{"formula": "SnSiGe2", "sg": "C2/m, #12", "xc": "r2SCAN+rVV10", "volume per atom [Å3/atom]": 25}
{"formula": "SnS", "sg": "Cmc2_1, #36", "case": "at 4 GPa", "xc": "rev-vdW-DF2", "volume per atom [Å3/atom]": 22, "measured": "SnS (Pnma) at ambient pressure: volume 24.54 Å³/atom (diffraction)"}
{"formula": "Zr8Co2CuNi", "sg": "P422, #89", "xc": "r2SCAN meta-GGA", "volume per atom [Å3/atom]": 18}
{"formula": "BaPtSn2", "sg": "R-3m, #166", "xc": "HSE06 hybrid DFT", "volume per atom [Å3/atom]": 28}
{"formula": "InGaAl2N4", "sg": "Amm2", "xc": "PET-OMAD-S (machine-learned potential)", "volume per atom [Å3/atom]": 12}
{"formula": "KAgTiF6", "sg": "P312", "xc": "r2SCAN+D3(BJ)-ATM", "volume per atom [Å3/atom]": 17}
{"formula": "TiGe", "sg": "P4/mmm, #123", "xc": "DFT-LDA", "volume per atom [Å3/atom]": 15}
{"formula": "Cu2PbTe3", "sg": "Imm2, #44", "xc": "HSE06 hybrid DFT", "volume per atom [Å3/atom]": 30}
{"formula": "LuSc3S4F4", "sg": "I4mm, #107", "xc": "OFR2", "volume per atom [Å3/atom]": 14}
{"formula": "PbMoF6", "sg": "R-3, #148", "xc": "DFT (PBEsol)", "volume per atom [Å3/atom]": 19}
{"formula": "InBiS2", "sg": "R3m, #160", "xc": "PET-OMAD-S (machine-learned potential)", "volume per atom [Å3/atom]": 25}
{"formula": "ZrPd2Mg", "sg": "P63/mmc", "xc": "PET-OMAD-S (machine-learned potential)", "volume per atom [Å3/atom]": 18}
{"formula": "Be2PbZnTe4", "sg": "P3m1, #156", "xc": "r2SCAN+D3(BJ)", "volume per atom [Å3/atom]": 28}
{"formula": "V3B4", "sg": "Immm, #71", "xc": "SOGGA11", "volume per atom [Å3/atom]": 9, "measured": "volume 8.62 Å³/atom (295 K, diffraction)"}
{"formula": "Al4P3Sb", "sg": "R3m, #160", "xc": "PET-MAD-S 1.6 (machine-learned potential)", "volume per atom [Å3/atom]": 23}
{"formula": "Zr2TaRh", "sg": "Cmmm, #65", "xc": "r2SCAN meta-GGA", "volume per atom [Å3/atom]": 19}
{"formula": "Pb4SSe2Te", "sg": "R3m, #160", "xc": "PET-OMAD-S (machine-learned potential)", "volume per atom [Å3/atom]": 29}
{"formula": "CdHg6Se5Te2", "sg": "R3m, #160", "xc": "HSE06 hybrid DFT", "volume per atom [Å3/atom]": 31}
{"formula": "Heusler Co2MnGa", "sg": "Fm-3m, #225", "case": "+1% biaxial strain in the (111) plane", "xc": "N12", "volume per atom [Å3/atom]": 11}
{"formula": "TiRh4", "sg": "I4/mmm, #139", "xc": "r2SCAN meta-GGA", "volume per atom [Å3/atom]": 14}
{"formula": "Ba3As2P", "sg": "P-62m", "xc": "vdW-DF3-opt1", "volume per atom [Å3/atom]": 34}
{"formula": "lithium niobate-type ZnGeO3", "xc": "rigid-ion Morse (force field)", "volume per atom [Å3/atom]": 9}
{"formula": "ilmenite-type MgGeO3", "sg": "R-3", "case": "-1.5% biaxial strain in the (10-10) plane", "xc": "r2SCAN meta-GGA", "volume per atom [Å3/atom]": 9, "measured": "unstrained MgGeO3 (R-3): volume 9.67 Å³/atom (diffraction)"}
{"formula": "GaAl2BAs4", "sg": "P3m1, #156", "xc": "r2SCAN-L", "volume per atom [Å3/atom]": 21}